PET-OMat-S+D3(BJ) (machine-learned potential) gives Mo2VReS8 (Imm2, No. 44) (ε_biax = +1.2% in the (010) plane) a strain energy of 3.935 meV/atom and a mean biaxial stress (tension positive) of 2.953 GPa.
WC gives CoNiAs (F-43m, No. 216) a N(E) within ~0.2 eV of E_F of 0.794 states/eV per atom and an average band velocity magnitude at E_F of 3.104 10⁵ m/s.
PET-MAD-S 1.6 (machine-learned potential) gives Ca2AlGaN2 (I-4m2) a polycrystalline shear wave velocity of 3.814 km/s and an elastic Debye temperature θ_D of 500.2 K.
r²SCAN+rVV10 gives SnHfS3Te (P3m1) a calculated E_gap of 0.00 eV.
rVV10 gives C14H14N4O6 (P-1, No. 2) (-1.5% uniaxial strain parallel to [100]) a volume of 8.7 A^3/atom. Experimentally, unstrained C14H14N4O6 (P-1) has a volume of 9.58 Å³/atom (150 K, diffraction).
r2SCAN gives BaSCl (C2/m) a volume of 29.7 A^3/atom.
r²SCANh gives Mg2SiO4 (P-3m1) (-0.8% biaxial strain in the (0001) plane) a calculated minimum direct band gap of 6.591 eV. When unstrained Mg2SiO4 (forsterite, Pnma) is measured, the band gap is 7.8 eV.
LMBJ gives beta-tridymite SiO2 (P63/mmc) (+2.4% shear strain between [1-100] and [0001]) (remark: doubtful) a directional harmonic mean hole mass ⟨1/m_h*⟩⁻¹ of 1.921 m_0.
PBEsol+D3(BJ) gives CsAgO2 (Pmmm, No. 47) (remark: doubtful) a directional harmonic mean hole mass ⟨1/m_h*⟩⁻¹ of 1.929 m_0.
HSE06 predicts that TiGa2F8 (C2/m, No. 12) has a unit-cell edge length a of 8.428 Å, a b lattice parameter of 6.896 Å, a c-axis length of 5.178 Å, a crystallographic density D_x of 3.746 g/cc, an average distance from each atom to its closest neighbor of 1.871 Å and a β (conventional cell) of 91.52 deg.
MACE-MPA-0 (machine-learned potential) gives Ba2AsTaO6 (Fm-3m, No. 225) a volume of 14.7 A^3/atom.
HSE06 gives IrPt2Cu3 (Pmmm, No. 47) a calculated E_gap of 0.00 eV.
r2SCAN gives AuGaClBr3 (P1, No. 1) a calculated E_gap of 2.82 eV.
PBEsol predicts that Co2AgCu (P4mm, No. 99) has a magnetic moment per atom of 0.77 Bohr magnetons per atom.
evGW0@r²SCAN predicts that CO2 (P6_222, No. 180) has a calculated E_gap of 10.03 eV.
B3PW91 predicts that Na2CdSTe (P3m1, No. 156) has a calculated E_gap of 2.51 eV.
HSE06 gives MnPdPtO6 (P-31c) a largest atomic spin magnetic moment of 3.052 μ_B.
HSE06 predicts that LaYO3 (P-6m2) has an electron band mass of 0.52 m_0.
SG4 predicts that Pt5PbP (P4/mmm, No. 123) (ε_biax = +1.2% in the (110) plane) has a N(E) within ~0.2 eV of E_F of 0.364 states/eV per atom, a strain energy of 5.502 meV/atom and a mean biaxial stress (tension positive) of 4.492 GPa.
r2SCAN predicts that Mg4Ag4Bi3Sb (I4mm, No. 107) has a calculated E_gap of 0.00 eV.
LDA+SOC predicts that Fe2Ni9As (P4/mmm, No. 123) has a N(E) within ~0.4 eV of E_F of 1.001 states/eV per atom, a largest atomic spin magnetic moment of 2.757 μ_B and a largest orbital moment magnitude on any atom of 0.057 μ_B.
HSE06 gives Cs2Hg2Br2I3Cl (Pm) (-0.8% uniaxial strain along [001]) (remark: doubtful: it relaxed to a cell whose proportions differ from the given one's by over 8%) a calculated minimum direct band gap of 3.437 eV, a strain energy of 0.054 meV/atom and a uniaxial stress (tension positive) of -0.028 GPa.
rev-vdW-DF2 predicts that Ag2TeBr6 (R-3, No. 148) (R-3 atomic arrangement with 33% mixed pairs) has a volume of 27.2 A^3/atom.
r2SCAN gives U3ReO12 (Im-3m, No. 229) (ε_biax = +0.75% in the (110) plane) (remark: doubtful: the cells may be in different spin or electronic states, so their differences needn't come from the stated change) a calculated E_gap of 0.00 eV.
HSE06 predicts that Cs2CdSnTeSe3 (Cmm2) has a volume of 36.3 A^3/atom.
PBEsol predicts that Nb6CoRh (Pm-3, No. 200) has a R(589 nm) of 67.28 %, a n at 589 nm of 3.476, a 589 nm extinction coefficient of 4.740, a n at 193 nm of 1.294 and a 193 nm extinction coefficient of 2.793.
PBEsol predicts that YPd2Sn2 (I4/mmm) (on the lattice of YPd2Ge2) has a N(E) within ~0.2 eV of E_F of 0.440 states/eV per atom.
OFR2 gives Cr2CN (Pmma, No. 51) a volume of 8.1 A^3/atom.
PBEsol+DMFT predicts that Ru2IrO6 (P-3m1, No. 164) (ε_biax = -0.8% in the (0001) plane) has a long-time d-shell moment in the paramagnet (maximum over sites) of 0.088 μ_B, a maximum instantaneous local moment of a d shell of 1.275 μ_B and a ratio of the quasiparticle effective mass to the band mass of 1.068.
r2SCAN gives CuAu-type In0.5Ga0.5P an electron band mass of 0.11 m_0. Measurements on In0.5Ga0.5P (alloy, F-43m) find an electron mass of 0.092 m_e (film, optically detected cyclotron resonance).
PBEsol predicts that CmS2 (P2_1/m, No. 11) has a volume of 19.6 A^3/atom.
r²SCAN+rVV10 gives CoMnO2F2 (Cmmm, No. 65) (keeping the CrMnO2F2 lattice) a largest atomic spin magnetic moment of 3.522 μ_B.